DFT results

wurtzite InAs, -0.8% uniaxial strain along [0001] by vdW-DF2 => V/N 32.3 Å^3/atom; vs lab value: unstrained InAs (F-43m): volume 27.79 Å³/atom (diffraction)
tetragonal Ir2Co4AlGa5 [I4/mmm, #139] by r2SCAN+rVV10 => formation energy -0.35 eV per atom
trigonal Ga3AlPAs3 [P3m1, #156], -2% biaxial strain in the (0001) plane by DFT-HSE06 => calculated E_gap 1.70 eV
tetragonal Mg4CdTe5 [I-4m2, #119] by PET-OMAD-S (machine-learned potential) => bulk modulus B 39 GPa
CsCl-type CoAl, +3% biaxial strain in the (111) plane, other dimensions held by HSE03 (remark: without LO-TO splitting) => highest-frequency Γ mode without LO–TO splitting 333 1/cm
Cu2HfSTe2 [C2/m] by DFT-PBEsol => V/N 22.2 Å^3/atom
monoclinic Hf2ZrN2 [C2/m, #12] by DFT-HSE06 => mean density of states in a window of roughly ±0.4 eV centred on EF 0.261 states/eV per atom
orthorhombic AlS [Fmm2, #42] by DFT (LDA) => formation energy -1.00 eV per atom
trigonal LaSnSbSe6 [P312, #149] by DFT-HSE06 => calculated minimum direct band gap 0.904 eV
Cu4Hg2SiGeS8 [Pm], -0.5% uniaxial strain along [100] by DFT-HSE06 => calculated E_gap 1.47 eV
rhombohedral CdCN2 [R-3m, #166], +0.5% biaxial strain in the (0001) plane by DFT-PBEsol => static dielectric constant ε0 12.3
Ba4N2HBr [R-3m] by DFT-HSE06 => formation energy -0.91 eV per atom